Simulation summary

HfZr<sub>2</sub>GeO<sub>8</sub> (space group Pm, #6), point defect Nb<sub>Zr</sub> (site 1 of 2), 1/4 substitution by GGA-PBE -> calculated largest spacing between adjacent energy levels near the Fermi level 3.513 eV, calculated HOMO-LUMO energy gap ΔE<sub>HL</sub> 0.133 eV
α-PbF<sub>2</sub>, point defect Bi<sub>Pb</sub>, 1/8 substitution by HSE03 -> calculated largest spacing between adjacent energy levels near the Fermi level 5.309 eV, calculated HOMO-LUMO energy gap ΔE<sub>HL</sub> 0.000 eV [experiment: undoped PbF2 (phase not stated): band gap = 5.8 eV (300 K)]
BP (space group R-3m, #166) by GGA-PBE -> calculated largest spacing between adjacent energy levels near the Fermi level 0.773 eV, calculated HOMO-LUMO energy gap ΔE<sub>HL</sub> 0.773 eV [experiment: BP (F-43m): band gap = 2.1 eV]
Zn<sub>2</sub>SeTe (space group P3m1, #156) by PBE0@PBE -> calculated largest spacing between adjacent energy levels near the Fermi level 2.248 eV, calculated HOMO-LUMO energy gap ΔE<sub>HL</sub> 2.248 eV [experiment: ZnSe0.5Te0.5 (alloy, F-43m): band gap = 2.3 eV]
CdZrP<sub>2</sub> (space group P3m1, #156), point defect Hf<sub>Zr</sub>, 1/9 substitution by HSE -> calculated largest spacing between adjacent energy levels near the Fermi level 0.379 eV, calculated HOMO-LUMO energy gap ΔE<sub>HL</sub> 0.379 eV
HfSSe, point defect V<sub>Se</sub><sup>0</sup> in a sheet, calculated in a cell of 36 atoms by HSE (remark: doubtful: the k-mesh, or the interpolation on it, may be too coarse) -> calculated largest spacing between adjacent energy levels near the Fermi level 1.669 eV, total magnetic moment per cell 0.000 μB, largest atomic spin magnetic moment 0.000 μB
GaAlO3 (space group R-3), neutral Ga vacancy, 40-atom cell by LDA -> calculated largest spacing between adjacent energy levels near the Fermi level 3.853 eV, calculated HOMO-LUMO energy gap ΔE<sub>HL</sub> 0.000 eV [experiment: GaAlO3 (alloy, R-3c): band gap = 6.45 eV (film, XPS energy-loss onset)]
Sc<sub>5</sub>In<sub>2</sub>N<sub>7</sub> (space group Immm, #71) by LDA -> calculated largest spacing between adjacent energy levels near the Fermi level 0.813 eV, calculated HOMO-LUMO energy gap ΔE<sub>HL</sub> 0.813 eV
Rb<sub>2</sub>SnF<sub>6</sub> (space group P-3, #147) by SCAN -> calculated largest spacing between adjacent energy levels near the Fermi level 6.023 eV, calculated HOMO-LUMO energy gap ΔE<sub>HL</sub> 6.023 eV
Mg<sub>2</sub>Zr<sub>3</sub>O<sub>8</sub> (space group P6<sub>3</sub>mc, #186), point defect V<sub>O</sub><sup>0</sup> (next to 1 Mg and 3 Zr), calculated in a cell of 26 atoms by r²SCAN -> calculated largest spacing between adjacent energy levels near the Fermi level 2.207 eV, calculated HOMO-LUMO energy gap ΔE<sub>HL</sub> 1.805 eV
CdZn3S4 (space group P3m1) by WC -> calculated largest spacing between adjacent energy levels near the Fermi level 1.323 eV, calculated HOMO-LUMO energy gap ΔE<sub>HL</sub> 1.323 eV [experiment: Cd0.25Zn0.75S (alloy, P63mc): band gap = 3.2 eV (film, optical absorption)]
PbFCl-type BaFBr by r2SCAN+rVV10 -> calculated largest spacing between adjacent energy levels near the Fermi level 5.261 eV, calculated HOMO-LUMO energy gap ΔE<sub>HL</sub> 5.261 eV [experiment: band gap = 8.3 eV (excitation spectrum threshold)]
WMoSe<sub>4</sub> (space group P-3m1, #164) by LDA -> calculated largest spacing between adjacent energy levels near the Fermi level 0.839 eV, calculated HOMO-LUMO energy gap ΔE<sub>HL</sub> 0.839 eV [experiment: Mo0.5W0.5Se2 (monolayer, P63/mmc): optical gap = 1.57 eV (monolayer, 300 K, photoluminescence)]
LiHS (space group Pmc2<sub>1</sub>, #26), point defect Br<sub>S</sub> (site 1 of 2), 1/8 substitution by PBE0@PBE -> calculated largest spacing between adjacent energy levels near the Fermi level 3.688 eV, calculated HOMO-LUMO energy gap ΔE<sub>HL</sub> 3.688 eV, total magnetic moment per cell 1 μB, largest atomic spin magnetic moment 0.225 μB
GeSiO4 (space group Cmmm), F substituting for O (next to 1 Ge and 2 Si), 1 in 16 by GGA-PBEsol -> calculated largest spacing between adjacent energy levels near the Fermi level 2.211 eV, calculated HOMO-LUMO energy gap ΔE<sub>HL</sub> 0.000 eV
FeTeSe (space group Pmn2<sub>1</sub>, #31) by HSE -> calculated largest spacing between adjacent energy levels near the Fermi level 1.469 eV, calculated HOMO-LUMO energy gap ΔE<sub>HL</sub> 1.469 eV